Computed values

[DFT-r2SCAN] Ag2CdSiTe2Se2 (space group C2): compression modulus = 46 GPa
[an optimally tuned hybrid with spin-orbit coupling] monoclinic Cu2MgSiTe3S (space group Cm): calculated bandgap energy = 1.92 eV
[r2SCAN+rVV10] hexagonal LiAcBi (space group P-6m2), (11-22)-oriented surface: electron work function = 2.94 eV
[DFT-r2SCAN] Zn2Sn3O8 (space group C2/m): compression modulus = 138 GPa
[DFT-r2SCAN] hexagonal Ca2Ni12As7 (space group P-6): transport spin polarization (negative if minority spins dominate) = 0.00 %, lowest Drude plasma frequency in any crystal direction = 1.85 eV, largest plasma energy ħω_p along any direction = 3.53 eV, product of bulk resistivity and electron mean free path = 18.1 10⁻¹⁶ Ω m², ρλ along the best axis = 10.2 10⁻¹⁶ Ω m², resistivity × electron MFP, worst axis = 29.6 10⁻¹⁶ Ω m²
[r2SCAN+rVV10] Zn2TeS (space group I-42d): calculated bandgap energy = 2.02 eV [measured: ZnS0.5Te0.5 (alloy): band gap = 2.36 eV]
[PET-OMATPES, in a cluster expansion on structures that the potential relaxed and DFT didn't] Ti2VC3 (space group P-3m1), pair: Ti V: antisite fraction at 1000 K from an MLIP-based cluster expansion = 66.6 %, ordering energy from an MLIP-based cluster expansion = 8 meV per atom
[the bands' velocities (r2SCAN, with PBEsol's spin-orbit correction)] kotulskite (PdTe): bare plasma frequency from the r2SCAN functional, after any correction for spin-orbit effects = 5.32 eV
[DFT-r2SCAN] monoclinic Hf2ZrO (space group Cc): phonon-limited resistivity at 300 K along the most conductive direction (r2SCAN) = 33.13 micro-ohm cm
[DFT-r2SCAN] tetragonal TiSn2O4 (space group P4_2/mbc), temperature: 300: c-axis lattice thermal conductivity at 300 K from the Boltzmann transport equation with r2SCAN = 5.68 W/(m·K)
[DFT-r2SCAN] tetragonal Ag2InGaSe4 (space group I-42m): ΔEf = -0.52 eV/atom
[DFT-HSE06] GaAl7N8 (space group Cm): calculated band gap in the presence of spin-orbit coupling = 5.23 eV
[r2SCAN+U] rhombohedral Y3FeO6 (space group R-3): highest magnetic moment on any atom = 4.07 μ_B, net magnetization = 0.00 T, lowest energy among non-FM spin configurations, referenced to FM = -3.5 meV per magnetic atom
[DFT-HSE06] monoclinic Mg2AuTaO6 (space group P2_1/m): hole Fermi surface complexity factor (HSE06) = 1.2, mh* in the lightest direction (HSE06) = 0.62 mₑ, HSE06 hole effective mass along the heaviest direction = 2.96 mₑ, minimum vertical separation between the two highest valence bands near the VBM (HSE06) = 0.20 eV, assured p-type complexity factor at the HSE06 level = 1.2, assured m*_DOS,h (HSE06) = 1.31 mₑ
[r2SCAN+rVV10] kesterite Cu2ZnSnSe4 (space group I-4): net spin moment = 0.00 Bohr magnetons per atom
[DFT-r2SCAN] tetragonal Sr7Bi3O2 (space group I4/mmm): volume per atom = 30.3 Å^3/atom
[DFT-r2SCAN] monoclinic Ba7Pd5 (space group C2/m): volume per atom = 36.8 Å^3/atom
[DFT-r2SCAN] L12 TiCo3: ΔEf = -0.16 eV/atom
[a model fitted to full electron-phonon transport (PBEsol, on bands fitted to HSE06's, with spin-orbit coupling)] tetragonal AgZn2GaSe4 (space group I-42m): peak p-type power factor (PF) = 11 μW/(cm K²)
[DFT-HSE06] tetragonal Li2FeF6 (space group P4_2/mnm): frequency of the highest optical mode at Γ calculated with the HSE06 hybrid functional, neglecting LO–TO splitting = 725 cm-1, HSE06 IIR of the most intense line = 589 km/mol per formula unit, volume-normalised total infrared band strength at the HSE06 level = 32.55 km/mol per Å³, HSE06 IR intensity ratio I_max/ΣI = 19 %
[DFT-r2SCAN] orthorhombic MgNb3N4 (space group Cmmm): volume per atom = 10.5 Å^3/atom
[DFT-r2SCAN] orthorhombic Nd3Ni2Sn7 (space group Cmmm): mass density = 7.96 g/cm^3, E_hull (compound itself excluded from the hull) = 21 meV per atom, electronic density of states at the Fermi level N(EF) = 0.29 per eV per atom
[DFT-r2SCAN] cubic FeNi7 (space group Fm-3m): mass density = 9.07 g/cm^3, E_hull (compound itself excluded from the hull) = 17 meV per atom, cohesive energy (E_coh) = 4.71 eV/atom, electronic density of states at the Fermi level N(EF) = 0.85 per eV per atom
[DFT-r2SCAN] orthorhombic LaCrO3 (space group Pnma) (remark: without scattering by spins): BTE-calculated LTC along the a axis at 300 K using r2SCAN = 6.38 W/(m·K), phonon thermal conductivity along b at 300 K from r²SCAN Boltzmann transport calculations = 4.79 W/(m·K), c-axis lattice thermal conductivity at 300 K from the Boltzmann transport equation with r2SCAN = 6.51 W/(m·K), Tr(κL)/3 of the isotopically pure material at 300 K (BTE, r2SCAN functional) = 5.92 W/(m·K), lattice thermal conductivity along the most conductive direction at 300 K (BTE, r2SCAN) = 6.51 W/(m·K) [measured: thermal conductivity = 0.04 W/(cm K) (perovskite)]
[DFT-r2SCAN] BaCuGe (space group P-6m2): mass density = 5.83 g/cm^3, E_hull (compound itself excluded from the hull) = 67 meV per atom, cohesive energy (E_coh) = 3.68 eV/atom, electronic density of states at the Fermi level N(EF) = 0.70 per eV per atom
[DFT-r2SCAN] trigonal AgAlS2 (space group P3m1): net spin moment = 0.00 Bohr magnetons per atom
[DFT-HSE06] ZnSe, temperature: 300: component of the lattice thermal conductivity tensor along c at 300 K (DFT-HSE06, BTE) = 19.22 W/(m·K) [measured: thermal conductivity = 18 W/(m K) (polycrystal, CVD)]
[DFT-r2SCAN] tetragonal SrPd2P2 (space group I4/mmm): α²F-weighted log-average phonon energy from r2SCAN = 12.4 meV, intrinsic London penetration depth calculated with r²SCAN = 49 nm, intrinsic coherence length ξ0 from r²SCAN = 536 nm, relative spread of the superconducting gap Δk across the Fermi surface in r2SCAN = 96 %, r2SCAN-calculated λ × mean-squared phonon energy = 170 meV²
[DFT-HSE06] galenobismutite (PbBi2S4): calculated direct band gap = 1.75 eV
[DFT-r2SCAN] orthorhombic Ni4Si (space group Cmmm): volume per atom = 10.4 Å^3/atom
[r2SCAN, intrinsic part, bands filled at 300 K] hexagonal TiAs (space group P6_3/mmc): unconventional spin Hall conductivity (r²SCAN, spin polarisation along the spin flow) = 19 ħ/e S/cm, σSH (r2SCAN) = -235 ħ/e S/cm
[r2SCAN+U] Sr2CoTeO6 (space group P21/c) (remark: without LO-TO splitting): highest optical phonon frequency at Γ = 724 cm-1 [measured: highest zone-centre phonon = 753 cm⁻¹ (powder, 295 K, unpolarised Raman scattering)]